Computed values

According to HSE06@PBE, a neutral vacancy on the oxygen sublattice (site 5 of 6) in ordered Mg0.5Zn0.5O in #8 (24-atom cell) has a calculated widest gap near the Fermi level of 2.905 eV and a calculated gap between filled and empty levels of 2.905 eV. When Mg0.5Zn0.5O (alloy) is measured, the band gap is 4.5 eV (film, metastable solid solution).
At the PBE0@PBE level, a nitrogen substitutional on oxygen (site 4 of 4) in ordered Ge0.25Si0.75O2 in #10 (6.25% N) (remark: doubtful) shows a calculated widest gap near the Fermi level of 3.283 eV.
At the PBEsol level, ordered W0.5Mo0.5SeTe in #156 shows a calculated widest gap near the Fermi level of 0.480 eV and a calculated gap between filled and empty levels of 0.480 eV.
According to RPBE, an oxygen substitutional on nitrogen (site 1 of 4) in HfSi2N4 in #9 (1 in 16) has a calculated widest gap near the Fermi level of 1.705 eV and a calculated gap between filled and empty levels of 0.000 eV.
According to HSE06, 2H-MoS2 in P63/mmc has a calculated widest gap near the Fermi level of 1.472 eV and a calculated gap between filled and empty levels of 1.472 eV.
At the HSEsol level, a neutral vacancy on the germanium sublattice (4-fold site) in ordered Ge2Sn0.5Si0.5N4 in #160 (28-atom cell) (remark: doubtful: the moment doesn't fit the electron count, so bands are partly filled on this k-mesh) shows a calculated widest gap near the Fermi level of 1.771 eV, a calculated gap between filled and empty levels of 0.000 eV, a net spin moment of the cell of 1.5 μB and a largest spin moment on one atom of 0.582 μB.
According to HSE06@PBE, cesium tetrachloropalladate(II) (Cs2PdCl4) in #123 has a calculated widest gap near the Fermi level of 3.392 eV and a calculated gap between filled and empty levels of 3.392 eV.
According to HSEsol, ordered Ga0.25Al0.75N in #215 has a calculated widest gap near the Fermi level of 4.562 eV and a calculated gap between filled and empty levels of 4.562 eV. In the lab, Ga0.25Al0.75N (alloy, P63mc) shows a band gap of 5.2 eV (film, doped, 295 K, photoluminescence).
At the PBEsol level, Al3P2As in #44 shows a calculated widest gap near the Fermi level of 1.330 eV and a calculated gap between filled and empty levels of 1.330 eV.
At the r2SCAN+D4 level, a neutral bismuth antisite on the antimony site in a sheet of Bi4Sb2Te9 (30-atom cell) shows a calculated widest gap near the Fermi level of 1.059 eV and a calculated gap between filled and empty levels of 1.059 eV.
At the r2SCAN+D3(BJ) level, a phosphorus substitutional on oxygen (site 1 of 6) in ordered Ga0.5Al1.5O3 in #8 (1 in 18) shows a calculated widest gap near the Fermi level of 2.610 eV and a calculated gap between filled and empty levels of 0.735 eV. Experiment gives Ga0.5Al1.5O3 (alloy, R-3c) a band gap of 7.88 eV (film, XPS energy-loss onset).
According to r2SCAN, bismuth oxyselenide (Bi2O2Se) in #139 has a calculated widest gap near the Fermi level of 0.749 eV and a calculated gap between filled and empty levels of 0.749 eV.